{"compound": "Sc2PtGe", "space_group": "P21/m", "method": "r2SCAN", "mass density [g/cm^3]": 7.78, "energy relative to competing phases [meV atom⁻¹]": -26, "cohesive energy [eV/atom]": 5.55, "N(E_F) [per eV per atom]": 0.12}
{"compound": "BeCdSi2P4", "space_group": "I-4", "system": "(100) surface", "method": "band alignment in G0W0 (on r2SCAN's bands)", "E_vac − E_VBM (G0W0, lowest-energy surface) [eV]": 6.27, "EA (G0W0) [eV]": 4.03}
{"compound": "Cu2MgSnTe4", "space_group": "I-42m", "system": "temperature: 300, mass of: Mg, mass: 65.4", "method": "Boltzmann equation in PET-MAD, on a structure that the potential relaxed and DFT didn't, with Mg's mass set to 65.4", "wave-like tunneling fraction of κ_L at 300 K from the Boltzmann transport equation with a machine learning potential and one element's atomic mass altered [%]": 1.21, "Γ_4ph/Γ_total of heat-carrying modes (300 K, MLIP-based BTE, modified mass for one element) [%]": 16.2, "κ-weighted median phonon MFP at 300 K with mass substitution on one element (Boltzmann transport, ML force field) [nm]": 97.9, "lattice thermal conductivity along the a axis at 300 K from the Boltzmann transport equation using a machine learning interatomic potential, with the mass of one element altered [W/m·K]": 6.98, "b-axis lattice thermal conductivity κ_lat at 300 K with mass substitution on one element (machine-learned interatomic potential, phonon BTE) [W/m·K]": 6.98, "c-axis lattice thermal conductivity κ_l at T = 300 K from Boltzmann transport with a machine-learning force field (MLFF) and a modified mass for one atomic species [W/m·K]": 5.94}
{"compound": "Cs2BaP2O7", "space_group": "No. 14", "method": "HSE06", "calculated band gap [eV]": 6.60}
{"compound": "Cu2Au3", "space_group": "No. 139", "system": "(107)-oriented surface", "method": "r2SCAN", "vacuum work function [eV]": 4.98}
{"compound": "Ti3CO", "space_group": "C2/c", "system": "(101) surface", "method": "r2SCAN", "vacuum work function [eV]": 3.38}
{"compound": "BaNb4O11", "space_group": "P6322", "method": "r2SCAN", "mass density [g/cm^3]": 5.25, "energy relative to competing phases [meV atom⁻¹]": 22, "cohesive energy [eV/atom]": 6.69}
{"compound": "ordered Mg0.25Cd0.75Te", "space_group": "No. 215", "system": "(331)-oriented surface", "method": "r2SCAN", "surface formation energy [J/m2]": 0.38}
{"compound": "In12V3ReO28", "space_group": "No. 44", "method": "r2SCAN", "mass density [g/cm^3]": 6.75, "energy relative to competing phases [meV atom⁻¹]": 68, "cohesive energy [eV/atom]": 4.90}
{"compound": "Li2NbO3", "space_group": "No. 71", "method": "r2SCAN", "magnetization M [μB/atom]": 0.00}
{"compound": "BaGa2GeS6 (BGGS)", "space_group": "No. 143", "measured": "BaGa2GeS6 (alloy, R3): band gap 3.23 eV", "method": "HSE06", "calculated band gap [eV]": 3.26}
{"compound": "Bi3ScO6", "space_group": "No. 148", "system": "Co(i) defect", "method": "the study of a defect (r2SCAN, against HSE06's band edges)", "formation energy of the defect with the Fermi level at mid-gap, under growth conditions that favour it [eV]": 1.47, "interstitial E_f at E_F = E_g/2 (elemental chemical potential) [eV]": 1.14}
{"compound": "ScMg2", "space_group": "No. 63", "method": "r2SCAN", "remark": "the magnetic order is undecided", "magnetization M [μB/atom]": 0.07}
{"compound": "BeHf6N4", "space_group": "No. 63", "method": "r2SCAN", "bulk modulus B [GPa]": 216}
{"compound": "Li9SrPd3", "space_group": "No. 12", "system": "(001)-oriented surface", "method": "r2SCAN+rVV10", "surface formation energy [J/m2]": 0.59}
{"compound": "HfCoAl2", "space_group": "Cmcm", "method": "LDA", "bulk modulus B [GPa]": 155}